ytterbium (Yb) (Fm-3m, #225) by r²SCAN → volume per atom 39.1 A^3/atom [observed: volume 41.28 Å³/atom (diffraction)]
mercury gallium sulfide (HgGa2S4) (Aem2, #39) by PW91 → m_e* 0.18 mₑ
Co2PtNiSi4 (Pm, #6), at 1.5 GPa by GGA-PBEsol → volume per atom 12.4 A^3/atom
Ti6GaPb (Pm-3, #200) by MACE-MPA-0 (machine-learned potential) (remark: without LO-TO splitting) → highest-frequency Γ mode without LO–TO splitting 303 cm-1